Simulation summary

Within MACE-MPA-0 (machine-learned potential), FePtNi2 [#47] (+1.6% isotropic strain within the (001) plane) is found to have a volume of 13 Å³ per atom.
Ta3Nb3V2N8 [P3m1] was studied in r2SCAN, where its volume equals 10 Å³ per atom.
Within GFN1-xTB (tight binding), GeSi2 [I-4m2] (-2% uniaxial strain along [001]) is found to have a volume of 23 Å³ per atom.
Within SevenNet-l3i5 (machine-learned potential), ordered Mg0.5Zn0.5O [#6] is found to have a volume of 12 Å³ per atom.
Within PBE, ordered Ba0.5Sr0.5As2O6 [#10] is found to have a volume of 14 Å³ per atom.
ordered Hf0.4Zr0.6O2 [#139] (+1.2% isotropic strain within the (001) plane) was studied in MACE-MPA-0 (machine-learned potential), where its volume equals 11 Å³ per atom.
La8MnGa3 [P63mc] was studied in PBE, where its volume equals 29 Å³ per atom.
ordered PtGe0.125Si0.875 [#6] (+1.5% isotropic strain within the (100) plane) was studied in PBEsol, where its volume equals 15 Å³ per atom.
SiWO4 [Cmmm] was studied in PBEsol, where its volume equals 9 Å³ per atom.
Within PBEsol, hcp Mg [P63/mmc] (-1% biaxial strain in the (0001) plane) is found to have a volume of 22 Å³ per atom. As measured, unstrained Mg (P63/mmc) has a volume of 23.24 Å³/atom (diffraction).
rock-salt ScAs [Fm-3m] was studied in MACE-MPA-0 (machine-learned potential), where its volume equals 21 Å³ per atom. When ScAs (Fm-3m) is measured, the volume is 20.39 Å³/atom (diffraction).
Within revPBE, Nowotny–Juza LiZnAs is found to have a volume of 18 Å³ per atom.
Ru2PtCuAl2 [P4/mmm] was studied in PBE, where its volume equals 14 Å³ per atom.
Within r2SCAN, WMo2 [#164] is found to have a volume of 16 Å³ per atom.
Within PET-OMat-S+D3(BJ) (machine-learned potential), vacancy-ordered double perovskite Cs2TiCl6 (under an applied pressure of 1.5 GPa) is found to have a volume of 27 Å³ per atom. As measured, Cs2TiCl6 (Fm-3m) at ambient pressure has a volume of 29.64 Å³/atom (diffraction).
ordered Ta0.125Nb0.875P [#42] was studied in PBEsol, where its volume equals 16 Å³ per atom.
GaTe [#216] was studied in rev-vdW-DF2, where its volume equals 36 Å³ per atom. As measured, GaTe (C2/m) has a volume of 29.94 Å³/atom (diffraction).
ordered W0.25Mo0.75N [#187] was studied in PBEsol, where its volume equals 10 Å³ per atom.
Within r2SCAN, WC-type MoP (+1% isotropic strain within the (10-10) plane) is found to have a volume of 15 Å³ per atom. Measurements on unstrained MoP (P-6m2) find a volume of 14.35 Å³/atom (diffraction).
Within PET-MAD-S 1.6 (machine-learned potential), Sb2O3 [#43] is found to have a volume of 22 Å³ per atom. Measurements on Sb2O3 (Fd-3m) find a volume of 17.34 Å³/atom (diffraction).
AgNiSn2 [#164] was studied in PET-OMat-S (machine-learned potential), where its volume equals 20 Å³ per atom.
AuBr [#138] (-0.8% isotropic strain within the (001) plane) was studied in SevenNet-0+D3(BJ) (machine-learned potential), where its volume equals 27 Å³ per atom. Measurements on unstrained AuBr (P42/ncm) find a volume of 28.02 Å³/atom (diffraction).
Within GFN1-xTB (tight binding), B3PAs2 [Imm2] is found to have a volume of 13 Å³ per atom.
CoNi2Si6 [P-3m1] (-1.2% uniaxial strain along [0001]) was studied in SevenNet-0 (machine-learned potential), where its volume equals 13 Å³ per atom.